formula  symmetry  method  remark  highest zone-center phonon [cm⁻¹]  experiment
ScInN2 (scandium indium nitride)  P4/mmm  r2SCAN meta-GGA  without LO-TO splitting  523  -
InGaP2 (indium gallium phosphide)  P3m1  GGA-PBE  without LO-TO splitting  352  InGaP2 (alloy, F-43m): highest zone-centre phonon 372 cm⁻¹ (infrared transmission)